Simulation summary

DFT-PBEsol gives the neutral Zr vacancy (VZr) in cubic Sr2ZrAlO6 (#225) (40-atom cell) a density of states within about 0.4 eV of the Fermi level of 0.818 states/eV per atom. DFT-HSE06 predicts that a neutral Fe vacancy in MgFe2 (Fd-3m) (24-atom cell) has a density of states within about 0.4 eV of the Fermi level of 0.477 states/eV per atom, a spin polarisation near the Fermi level of -44.11 % and a largest spin moment on one atom of 3.169 μB. BEEF-vdW predicts that a neutral Sb vacancy in InGaAl2Sb4 (P-42m) (32-atom cell) has a density of states within about 0.4 eV of the Fermi level of 0.405 states/eV per atom. DFT-HSE06 predicts that the tetragonal Ta4MoC4 (100) surface (#87) (3.5 Å film) has a work function of 4.14 eV. BEEF-vdW gives tetragonal Cs3Ag2Cl3Br2 (#139) a mean electron effective mass of 0.34 electron masses. DFT-PBEsol gives TaNb2Ge6 (C222) an elastic Debye temperature of 465.0 K. DFT (LDA) predicts that Rh replacing W (RhW) in 2H-tungsten disulphide (#194) (1 in 8) (remark: doubtful: the moment doesn't fit the electron count, so bands are partly filled on this k-mesh) has a calculated gap between filled and empty levels of 0.000 eV. r²SCAN+D4 predicts that the (110) surface of BaSiF6 (Fm-3m) (9.0 Å film) has a surface energy of 0.57 J/m². TM predicts that Ni substituting for Zn (14-fold site) in LaPd4Zn8 (C2/m) (1 in 16) has a density of states within about 0.4 eV of the Fermi level of 0.450 states/eV per atom. vdW-DF2 predicts that the neutral Se vacancy (VSe) in tetragonal Cd4MnSe4Te (#82) (30-atom cell) has a net spin moment of the cell of 15 μB and a largest spin moment on one atom of 4.227 μB. DFT-HSE06 gives monoclinic Ni5Cu2 (#12) a density of states within about 0.4 eV of the Fermi level of 0.246 states/eV per atom and a largest spin moment on one atom of 1.157 μB. DFT-r2SCAN gives the neutral La vacancy (VLa) (16-fold site) in tetragonal La2Pd5Zn2 (#123) (36-atom cell) a density of states within about 0.4 eV of the Fermi level of 0.354 states/eV per atom. DFT-PBEsol gives a neutral Pt-on-Au antisite defect (PtAu) in orthorhombic Ca2PtAu (#38) (24-atom cell) a density of states within about 0.4 eV of the Fermi level of 0.359 states/eV per atom. DFT-r2SCAN predicts that triclinic Co3AlSi5 (#2) has a density of states within about 0.4 eV of the Fermi level of 0.453 states/eV per atom. DFT-r2SCAN predicts that the monoclinic Mg3La2Pd2 (100) surface (#12) (14.4 Å film) has a density of states within about 0.2 eV of the Fermi level of 0.657 states/eV per atom. CAM-B3LYP gives Re replacing Pd (RePd) in L12 Pd3Sn (#221) (1 in 24) a calculated gap between filled and empty levels of 0.000 eV. When In0.5Ga0.5N (alloy, wurtzite, P63mc) is measured, the band gap is 1.75 eV (film, 295 K, optical absorption). HISS gives a neutral In-on-Ga antisite (site 1 of 2) in InGaN2 (Amm2) (32-atom cell) a calculated widest gap near the Fermi level of 2.132 eV and a calculated gap between filled and empty levels of 2.132 eV. r²SCAN+D3(BJ)-ATM gives Ru replacing Al (RuAl) in rhombohedral perovskite LAO (1 in 8) (remark: doubtful: the run may have ended in a false, metastable or unconverged electronic or spin state) a substitution energy of 7.00 eV. DFT-r2SCAN gives the (0001) surface of C40 TaGe2 (P6422) (9.0 Å film) a mean distance to the nearest neighbour of 2.565 Å, a distance between the film's outermost nuclei of 7.496 Å and a shortest distance between two atoms of 2.533 Å. DFT-r2SCAN predicts that the orthorhombic BaHfSe3 (110) surface (#63) (10.0 Å film) has an ionization potential of 5.37 eV. DFT-HSE06 predicts that the neutral Ni vacancy (VNi) in tetragonal YbNi4P2 (#136) (28-atom cell) has a density of states within about 0.4 eV of the Fermi level of 0.507 states/eV per atom. TM predicts that the (100) surface of SrMgPt2Sn (I-4m2) (4.3 Å film) has a work function of 3.19 eV. DFT (LDA) predicts that orthorhombic IrCoRhAl4 (#38) has a density of states within about 0.4 eV of the Fermi level of 0.424 states/eV per atom. DFT-HSE06 predicts that the orthorhombic EuCrO3 (001) surface (#62) (8.0 Å film) (remark: not the ground state; doubtful: it includes the strain energy of another functional's geometry) has a surface energy of 1.47 J/m². optPBE-vdW predicts that cubic Cs2MoBr6 (#225) has a density of states within about 0.4 eV of the Fermi level of 0.431 states/eV per atom, a spin polarisation near the Fermi level of 99.82 % and a largest spin moment on one atom of 1.680 μB. Experiment gives ZnS (P63mc) a volume of 19.81 Å³/atom (diffraction). DFT-r2SCAN predicts that wurtzite zinc sulphide has a volume of 19.6 Å³ per atom. DFT-HSE06 gives the tetragonal CoPd4Al5 (101) surface (#123) (8.7 Å film) (remark: doubtful: it includes the strain energy of another functional's geometry) a surface energy of 1.96 J/m². DFT-r2SCAN predicts that Ga substituting for Au in Ba2AuZn3 (Fmmm) (1 in 4) has a density of states within about 0.4 eV of the Fermi level of 0.681 states/eV per atom. DFT-HSE06 predicts that the neutral Zn vacancy (VZn) in rhombohedral Zn2CrAl3O8 (#166) (28-atom cell) (remark: doubtful) has a calculated widest gap near the Fermi level of 1.401 eV. r²SCAN+rVV10 gives Zn replacing W (ZnW) in monoclinic calcium tungsten oxide (CaWO4) (#15) (1 in 4) a net spin moment of the cell of 4 μB and a largest spin moment on one atom of 0.792 μB. HISS predicts that the neutral B interstitial (B_i) in rhombohedral Ta3W2Mo3 (#166) (32-atom cell) has a density of states within about 0.4 eV of the Fermi level of 0.436 states/eV per atom. DFT-r2SCAN gives Pd replacing Ir (PdIr) (6-fold site) in monoclinic Ir3Ni5Si8 (#8) (1 in 6) a density of states within about 0.4 eV of the Fermi level of 0.234 states/eV per atom.